Computed values

crystal & symmetry & case & theory & remark & result & experimental value \\
\hline
LiScNiSi & F-43m & +2.4% biaxial strain in the (001) plane, other dimensions held & TASK & - & theoretical bandgap 0.9 eV & - \\
Pt$_{2}$Ni$_{2}$CuRu$_{3}$ & Fmmm, No. 69 & - & r²SCAN & - & min. optical phonon freq. at Γ (imag. as negative) 54.59 cm-1 & - \\
Ba$_{2}$Y$_{2}$O$_{5}$ & Ima2, No. 46 & - & B3LYP+SOC & - & atomic volume 19 A^3/atom & - \\
NaAgSe & Cmme, No. 67 & - & MACE-MPA-0 (machine-learned potential) & doubtful: it relaxed to a cell whose proportions differ from the given one's by over 8% & formation energy per atom -0.6 eV/atom & - \\
IrPtGe & F$\bar{4}$3m, No. 216 & - & PBEsol & - & electronic DOS in a window of about ±0.2 eV centered on the Fermi energy 0.317 states/eV per atom; average electron speed at the Fermi level 9.728 10⁵ m/s; VRH shear modulus G 77.46 GPa; VRH Young's modulus 209.1 GPa; elastic stiffness constant C$_{11}$ 379.9 GPa; elastic stiffness constant C$_{12}$ 158.7 GPa & - \\
ordered Si$_{0.1}$Ge$_{0.9}$ & I$\bar{4}$m2, No. 119 & +0.8% [110] uniaxial strain & PET-OMAD-S (machine-learned potential) & - & strain energy E$_{s}$ 0.371 meV per atom; longitudinal stress in uniaxial tension (+) or compression (−) 0.652 GPa & - \\
EuSb2O4I & P4/mmm & - & r²SCAN & without LO-TO splitting & highest-frequency Γ mode without LO–TO splitting 472 cm-1 & - \\
MgCdZn$_{2}$S$_{4}$ & R3m, No. 160 & - & PBEsol & - & Debye temperature derived from elastic moduli 297.8 K & - \\
TiVW & P3m1 & - & PBEsol & without LO-TO splitting & highest-frequency Γ mode without LO–TO splitting 227 cm-1 & - \\
Cd5SeTe4 & R3m & - & LDA & - & theoretical smallest direct gap 0.301 eV & Cd5SeTe4 (alloy, F-43m): band gap = 1.43 eV (photoluminescence) \\
RbCuS & Cmcm & - & PBEsol & doubtful & hole conductivity effective mass (directional harmonic mean) 1.460 m_e & - \\
CsCl-type RuSi & - & - & r²SCAN & - & electronic DOS in a window of about ±0.2 eV centered on the Fermi energy 0.106 states/eV per atom; orientationally averaged unscreened plasma frequency 5.772 eV; orientation-averaged ρλ product 17.77 10⁻¹⁶ Ω m² & - \\
epsilon-FeSi & P2$_{1}$3, No. 198 & - & r²SCAN & - & compression modulus 245 GPa & bulk modulus = 173 GPa (B20, ultrasonic spectroscopy) \\
InAl$_{3}$AsSb$_{3}$ & Cm, No. 8 & - & PET-OMat-S (machine-learned potential) & - & VRH shear modulus G 26.07 GPa; VRH Young's modulus 66.43 GPa; Poisson's ratio (Hill) 0.274; empirical Vickers hardness estimate 3.937 GPa; longitudinal wave speed c$_{L}$ in a polycrystal 4.349 km s⁻¹; v$_{t}$ (polycrystal) 2.426 km s⁻¹ & - \\
GeSn$_{6}$C & P3m1, No. 156 & +2.4% isotropic strain within the (0001) plane & HSE06 & - & theoretical bandgap 0.0 eV & - \\
InGa$_{2}$Sn & Fm$\bar{3}$m, No. 225 & - & AM05 & - & average electron speed at the Fermi level 12.88 10⁵ m/s & - \\
ordered Sn$_{0.5}$Ge$_{0.25}$Si$_{0.25}$ & Pmm2, No. 25 & - & PET-OMat-S (machine-learned potential) & - & Debye temperature derived from elastic moduli 260.5 K & - \\
Sr$_{8}$RuRh$_{3}$ & Pm$\bar{3}$m, No. 221 & - & HSE06 & without LO-TO splitting & highest-frequency Γ mode without LO–TO splitting 149 cm-1 & - \\
CsRbLi$_{4}$Br$_{6}$ & C2/m, No. 12 & - & TPSS & doubtful: it includes the strain energy of another functional's geometry & formation energy per atom -1.7 eV/atom & - \\
CaRu$_{2}$P$_{2}$ & I4/mmm, No. 139 & constrained to the CaCo$_{2}$P$_{2}$ lattice & HSE06 & without LO-TO splitting & highest-frequency Γ mode without LO–TO splitting 492 cm-1 & - \\
Sn$_{3}$TeS$_{3}$Se$_{2}$ & P3m1, No. 156 & - & r2SCAN+D3(BJ) & - & crystallographic density D$_{x}$ 5.318 g/cm^3; average nearest-neighbor distance ⟨d$_{NN}$⟩ 2.661 Å; a-axis length 3.779 Å; cell length c 18.63 Å; mean Sn-site bond distance (CN = 6) 2.685 Å & - \\
ZnZrO3 & Pnma & - & evGW@r2SCAN & - & theoretical smallest direct gap 5.122 eV & - \\
Zn$_{5}$S$_{2}$SeTe$_{2}$ & R3m, No. 160 & - & PBEsol & - & formation energy per atom -0.6 eV/atom & - \\
TaPt & P4/nmm, No. 129 & - & r²SCAN & - & a-axis length 3.345 Å; cell length c 5.970 Å; crystallographic density D$_{x}$ 18.69 g/cm^3; average nearest-neighbor distance ⟨d$_{NN}$⟩ 2.691 Å & - \\